Computed values

| formula | space group | case | method | polycrystalline longitudinal sound velocity [km/s] | isotropic aggregate VS [km/s] | Debye temperature from elastic wave velocities [K] | measured |
|---|---|---|---|---|---|---|---|
| NbW2Ta | F-43m | - | PET-OMAD-S (machine-learned potential) | 4.422 | 2.042 | 269.0 | - |
| BN | F-43m | +1% biaxial strain in the (001) plane | GGA-PBEsol | 15.84 | 10.45 | 1878 | unstrained BN (cubic, zinc blende, F-43m): Debye temperature 1730 K; unstrained BN (zinc blende, F-43m): longitudinal speed of sound 16420 m/s (average calculated from measured elastic moduli), transverse speed of sound 11200 m/s (orientational average, inelastic X-ray scattering) |
| zincblende SnGe | - | biaxially strained by +1.5% in the (001) plane | GGA-PBEsol | 4.035 | 2.341 | 251.9 | - |
| Na4IBr3 | Pm-3m | - | GGA-PBEsol | 3.191 | 1.800 | 196.3 | - |
| zincblende BeSe | - | - | GGA-PBEsol | 5.911 | 3.524 | 452.3 | - |
| NaCl-type SrTe | - | - | GGA-PBEsol | 3.622 | 2.103 | 210.3 | - |
| Rh | Fm-3m | at 20 GPa | PET-OMAD-S (machine-learned potential) | 7.220 | 4.096 | 581.1 | Rh (Fm-3m) at ambient pressure: longitudinal speed of sound 6 km/s (polycrystal), transverse speed of sound 3.64 km/s; Rh (fcc, Fm-3m) at ambient pressure: Debye temperature 480 K |
| Al4PN3 | P-43m | - | PET-OMAD-S (machine-learned potential) | 9.262 | 4.953 | 706.8 | - |
| SiGeO4 | I4_1md | - | GGA-PBEsol | 9.468 | 5.534 | 890.4 | - |
| rocksalt PbTe | - | - | PET-OMAD-S (machine-learned potential) | 2.816 | 1.543 | 159.0 | longitudinal speed of sound 2900 m/s (NaCl type), transverse speed of sound 1600 m/s (NaCl type), Debye temperature 125 K (cubic, single crystal) |
| CaH2 | Fm-3m | - | PET-OMAD-S (machine-learned potential) | 7.020 | 4.248 | 598.5 | - |
| NaNO2 | Imm2 | applied [010]–[100] shear of +2.25% | GGA-PBEsol | 4.403 | 2.309 | 325.1 | unstrained NaNO2 (Imm2): Debye temperature 302 K (single crystal, calorimetric, specific heat below about 4 K) |